compound & space group & system & theory & remark & result & experiment \\
\hline
I41/a BaMoO4(101) on R-3m GeSb2Te4(0001) & - & - & r²SCAN+rVV10 with HSE06 band edges & - & valence offset (film less substrate) -2.55 eV; conduction offset (film less substrate) 2.75 eV & - \\
ZnWO$_{4}$ (110) on a Se (10-10) substrate & - & - & r²SCAN+rVV10 & - & work of separation 0.309 J/m²; shortest distance across 2.57 Å; interface dipole 0.869 eV & - \\
Zn$_{3}$P$_{2}$ (100) on a Cu$_{3}$NbS$_{4}$ (110) substrate, coincidence cell 2 & - & - & r²SCAN+rVV10 & - & work of separation 0.923 J/m²; shortest distance across 2.22 Å; interface dipole -0.0283 eV & - \\
monoclinic Li1 N3 & C2/m, no. 12 & - & r²SCAN+rVV10 & - & bulk modulus 43 GPa & bulk modulus = 19.1 GPa (equation of state) \\
PbI$_{2}$ (0001) [4H polytype] on a Sb$_{2}$Se$_{3}$ (100) substrate & - & - & r²SCAN+rVV10 & - & work of separation 0.167 J/m²; shortest distance across 3.81 Å; interface dipole -0.0567 eV & - \\
cubic Ta1 Tc1 & Pm-3m, no. 221 & - & DFT (r2SCAN) & - & volume 16 Å³ per atom & volume = 15.96 Å³/atom (diffraction) \\
Fm-3m Co2FeGa(110) on Cmc21 HfGeTe4(010) & - & - & r²SCAN+rVV10 with HSE06 band edges & this method failed a lab check: a barrier's change between two metals on one substrate & electron barrier 0.746 eV; hole barrier -0.0945 eV & - \\
CuS (0001) on an Ag$_{3}$PS$_{4}$ (010) substrate & - & - & r²SCAN+rVV10 & - & shortest distance across 2.25 Å & - \\
AlGaSb$_{2}$ (001) covered by ErSb & - & - & r²SCAN with HSE06 band edges & this method failed a lab check: a barrier's change between two contacts on one III–V crystal; this method failed a lab check: a barrier's change between two nitrides or other such compounds on Si or Ge; 4f levels left out & electron barrier 0.790 eV; hole barrier 0.0574 eV & - \\
Nb$_{2}$AlC (10-10) on a LaSb (100) substrate & - & - & r²SCAN+rVV10 & - & work of separation 1.37 J/m²; shortest distance across 2.73 Å; contact potential 0.270 eV & - \\
Ag (111)/SrGeTeO$_{6}$ (0001) Schottky contact & - & - & r²SCAN+rVV10 with HSE06 band edges & this method failed a lab check: a barrier's change between two metals on one substrate & electron barrier 1.90 eV; hole barrier 3.35 eV & - \\
InGaAs$_{2}$ (112) [zincblende (110)]/rhombohedral CuAlO$_{2}$ (01-12) interface & - & - & r²SCAN+rVV10 with HSE06 band edges & - & valence offset (film less substrate) 1.33 eV; conduction offset (film less substrate) -1.61 eV & - \\
Mg (0001) on a 4H SiC (0001)A substrate & - & - & r²SCAN+rVV10 & - & shortest distance across 2.00 Å & - \\
Ca6N3ClF2 & P-3m1 & (01-14) surface & DFT (r2SCAN) & - & ionization energy 3.2 eV & - \\
SnTe (100)/CaO$_{2}$ (001) interface & - & - & r²SCAN+rVV10 with HSE06 band edges & - & valence offset (film less substrate) 1.09 eV; conduction offset (film less substrate) -3.77 eV & - \\
LiF (100)/Rb$_{2}$PtS$_{2}$ (011) interface & - & - & r²SCAN+rVV10 with HSE06 band edges & - & valence offset (film less substrate) -5.73 eV; conduction offset (film less substrate) 3.71 eV & - \\
La$_{2}$Si$_{2}$O$_{7}$ (001)/AgGaSe$_{2}$ (110) interface & - & - & r²SCAN+rVV10 with HSE06 band edges & - & valence offset (film less substrate) -2.67 eV; conduction offset (film less substrate) 2.89 eV & - \\
P63/mmc Tm(10-11) on P63/mmc Ru(10-11), fit 3 & - & - & r²SCAN+rVV10 & - & work of separation 4.44 J/m²; shortest distance across 2.47 Å; contact potential -1.63 eV & - \\
Na (100) on a Ti$_{2}$C (100) substrate & - & - & r²SCAN+rVV10 & - & work of separation 0.904 J/m²; shortest distance across 2.45 Å; contact potential -1.13 eV & - \\
PrSF (001) on an InP (110) substrate & - & - & r²SCAN+rVV10 & - & work of separation 0.847 J/m²; shortest distance across 2.64 Å; interface dipole -0.335 eV & - \\
Cu$_{2}$GeTe$_{3}$ (010)/InGaZnO$_{4}$ (11-20) Schottky contact & - & - & r²SCAN+rVV10 with HSE06 band edges & this method failed a lab check: a barrier's change between two metals on one substrate & electron barrier 0.387 eV; hole barrier 2.60 eV & - \\
PdCu$_{3}$ (110)/ScAlN$_{2}$ (100) [wurtzite (11-20)] Schottky contact, coincidence cell 4 & - & - & r²SCAN+rVV10 with HSE06 band edges & this method failed a lab check: a barrier's change between two metals on one substrate & electron barrier 2.58 eV; hole barrier 1.63 eV & - \\
ZnFe$_{2}$O$_{4}$ (100) on a Ba$_{3}$P$_{4}$ (110) substrate & - & - & r²SCAN+rVV10 & - & work of separation 1.97 J/m²; shortest distance across 2.41 Å & - \\
I4/mcm Ni2B(101) on C2/c LuNbO4(110), fit 2 & - & - & r²SCAN+rVV10 & - & shortest distance across 1.91 Å; interface dipole 1.63 eV & - \\